DFT results

ZrGa₇ (Fm3̄m) by GAM (remark: doubtful) → mean density of states in a window of roughly ±0.2 eV centred on EF 0.456 states/eV per atom
In₂GaSe₃ (C2/m) by vdW-DF2 → atomic volume 31.8 Å^3/atom
VMoP2 (Imm2) by LDA (VWN) → mean density of states in a window of roughly ±0.2 eV centred on EF 0.547 states/eV per atom, average Fermi velocity 3.602 10⁵ m/s
Li₂TlAsSe₄ (I4̄2m) by MACE-MPA-0 (machine-learned potential) → bulk modulus 15 GPa
InAl₂BN₄ (P4̄2m) by DD-PBE0 → calculated minimum direct band gap 3.395 eV
BN (P6̄m2), ε_[11̄00] = -3%, uniaxial by HSE06 → calculated VBM–CBM gap 5.67 eV; vs measured: unstrained BN (P-6m2): optical gap 6.04 eV (deep-UV cryogenic micro-photoluminescence of the exciton)
VCrPt₄ (Pmmm) by LDA → mean density of states in a window of roughly ±0.4 eV centred on EF 0.922 states/eV per atom, spin polarization near the Fermi level 10.11 %, highest spin moment of any atom 0.841 μB
Ti₆PdIn (Pm3̄) by HSE06 (remark: without LO-TO splitting) → maximum zone-center phonon frequency (no LO-TO splitting) 328 cm-1
ScPd₂Cu (P4/mmm) by BEEF-vdW → mean density of states in a window of roughly ±0.2 eV centred on EF 0.436 states/eV per atom, average Fermi velocity 2.405 10⁵ m/s, direction-averaged Drude plasma frequency 2.633 eV, in-plane Drude plasma frequency 2.604 eV, intraband plasma frequency ωp (E ∥ c) 2.691 eV, (ρλ)_avg over directions 28.57 10⁻¹⁶ Ω m²
Nb3W2Mo4 (P-3m1) by PBEsol → arithmetic mean of the Voigt and Reuss shear moduli 108.9 GPa, VRH-averaged elastic modulus E 286.4 GPa, elastic modulus C11 401.1 GPa, elastic modulus C12 175.8 GPa, elastic modulus C13 203.2 GPa, elastic modulus C33 353.8 GPa
FeF4 (Cmmm), +1.5% uniaxial strain along [100] by rVV10 (remark: not the ground state; doubtful: two programs disagree under rVV10) → atomic volume 12.6 Å^3/atom
BaZnGaSi2 (I-4m2) by rev-vdW-DF2 → formation energy from the elements -0.30 eV/atom
Hf3Se4Te2 (C2/m), -3% biaxial strain in the (100) plane by HSE06+D3(BJ) → mean density of states in a window of roughly ±0.2 eV centred on EF 0.081 states/eV per atom, strain-induced change in total energy 14.79 meV atom⁻¹, half-trace of the in-plane stress tensor (compression negative) -3.036 GPa
CsNaAuBi (Ama2) by r²SCAN+D3(BJ) (remark: doubtful: it includes the strain energy of another functional's geometry) → formation energy from the elements -0.41 eV/atom
SrMg2InSn (Fmm2) by HSE06 → calculated VBM–CBM gap 0.00 eV
Hf₃NbC₂N₂ (P6̄m2) by LDA → atomic volume 11.4 Å^3/atom
NiSiO3 (R-3), -2.25% uniaxial strain along [0001] by PBEsol+DMFT → long-time d-shell moment in the paramagnet (maximum over sites) 1.880 μB, largest instantaneous d-shell moment m_inst 1.911 μB
LiMgTeI (P3m1) by PET-OMAD-S (machine-learned potential) → lowest optical phonon frequency at Γ (imaginary shown as negative) 46.99 cm-1
WNi₈ (I4/mmm) by LDA → atomic volume 10.6 Å^3/atom
ZrTiLiIn (P4mm) by PBEsol (remark: without LO-TO splitting) → maximum zone-center phonon frequency (no LO-TO splitting) 444 cm-1
NaLi₂Sb (R3m), lattice fixed to that of NaLi₂As by HSE06 → calculated minimum direct band gap 0.718 eV
MgHgS₂ (R3̄m), +1% isotropic strain within the (0001) plane by DD-RSH-CAM → calculated minimum direct band gap 3.546 eV
Sc₄ZrRh (P4/mmm) by PBEsol+SOC → mean density of states in a window of roughly ±0.2 eV centred on EF 1.335 states/eV per atom
Mg₂HgZn₃Te₆ (P3m1) by HSE06 → average electron effective mass 0.12 m_0